Calculated properties

crystal; space group; system; expt.; functional; remark; result
Al2Pt; I4/mcm; -; Al2Pt (Fm-3m): formation enthalpy = -252 kJ/mol (quoted from the de Boer and Pretorius compilations); DFT-HSE06; -; ΔE_f -0.81 eV/atom
Hf3Ga; Pm-3n; -; -; PET-OMAD-S (machine-learned potential); -; bulk modulus B_0 106 GPa
ordered AlAs0.2Sb0.8; R3m; +2% uniaxial strain along [1-100]; -; PET-OMat-S (machine-learned potential); -; average volume per atom 29.1 Å3/atom
TiGaSi; Cmcm; +1.2% biaxial strain in the (001) plane; -; DFT-PBEsol; -; frequency of the lowest Γ-point optical mode (negative values denote imaginary frequencies) 104.7 1/cm
YBS3; C2/m; -; -; DFT-r2SCAN; -; average volume per atom 18.2 Å3/atom
RuAsSe; P21/c; -; -; DFT-r2SCAN; -; elastic Debye temperature θ_D 451.3 K
Cd4SSe2Te; I-42m; -; -; Stillinger-Weber (force field); -; average volume per atom 28.4 Å3/atom
ZrTaSnS6; P3m1; at 3 GPa; -; r2SCAN+D3(BJ); -; electronic DOS in a window of about ±0.2 eV centered on the Fermi energy 0.270 states/eV per atom
SiCO4; P1; -; -; DFT-r2SCAN; -; ΔE_f -1.91 eV/atom
SnHgS2; P3m1; +0.5% uniaxial strain along [11-20]; -; DFT-PBEsol; doubtful: it relaxed to a cell whose proportions differ from the given one's by over 8%; "strain energy per atom 0.142 meV atom⁻¹; longitudinal stress in uniaxial tension (+) or compression (−) 0.343 GPa"
TiMn7Ge4; C2/m; -; -; DFT-PBEsol; doubtful: the cell and its end members may not have kept one structure; ΔH_mix relative to Mn2Ge (I4/mmm) and Ti2Ge (I4/mmm) -28.86 meV atom⁻¹
Cs5AgCl4; I4/mmm; -; -; PET-MAD-S 1.6 (machine-learned potential); -; frequency of the lowest Γ-point optical mode (negative values denote imaginary frequencies) 16.76 1/cm
CaGe2Br6; R-3m; -; -; PBE0; -; calculated min. direct gap 3.824 eV
ScZr2N3; C2/m; -; -; DFT-r2SCAN; -; "a-axis lattice constant 5.580 Å; unit-cell parameter b 3.225 Å; lattice constant c 7.888 Å; ρ_calc 6.304 g/cc; mean distance to the closest neighbouring atom 2.275 Å; mean separation ⟨d⟩ between scandium and its 6 closest neighbors 2.270 Å"
ordered Y2Al0.5Ga0.5Si2; C2/m; -; -; PET-OMAD-S (machine-learned potential); -; bulk modulus B_0 84 GPa
Hf3Te2SeH3I3; Cm; -; -; SevenNet-l3i5+D3(BJ) (machine-learned potential); -; "modulus of rigidity (Hill average) 28.37 GPa; E_VRH 74.35 GPa; max. Γ phonon freq. (computed cell) 1550 1/cm; ΔH_mix relative to HfTeHI (R3m) and HfSeHI (R3m) -3.379 meV atom⁻¹; VRH Poisson's ratio 0.310"